| compound | symmetry | case | theory | remark | result | measured |
|---|---|---|---|---|---|---|
| spinel GeNi2O4 | - | (001) plane strained biaxially by +0.75% | LDA | - | largest on-site spin moment 1.528 Bohr magnetons | unstrained GeNi2O4 (cubic, Fd-3m): ordered moment 2.2 μB (for Ni, 4.2 K) |
| monoclinic CuF2 | - | uniaxial ε_[001] = -4.5%, ε⊥ = 0 | PBE | not the ground state | largest on-site spin moment 0.730 Bohr magnetons | unstrained CuF2 (monoclinic distorted rutile, P21/c): ordered moment 0.75 μB (for Cu, neutron powder diffraction) |
| Cr2O4Zn | I41/amd | - | TASK | - | largest on-site spin moment 2.841 Bohr magnetons | - |
| Na2O19Ti7V2 | C2/m | - | PBE+U | - | largest on-site spin moment 1.020 Bohr magnetons | - |
| Al4NiO7 | Cmcm | - | PBE+U | - | largest on-site spin moment 1.820 Bohr magnetons | - |
| Cu2FeGeSe4 | I-42m | - | r2SCAN | - | largest on-site spin moment 3.278 Bohr magnetons | - |
| CdMnTe2 | I-42d | - | LDA | not the ground state | largest on-site spin moment 4.663 Bohr magnetons; energy difference ΔE with respect to the Pmn21 phase -10.67 meV atom⁻¹ | - |
| goethite (HFeO2) | Pnma | spins ferromagnetic | PBE | - | largest on-site spin moment 3.566 Bohr magnetons | HFeO2 (α (goethite), Pnma): ordered moment 4 μB (for Fe) |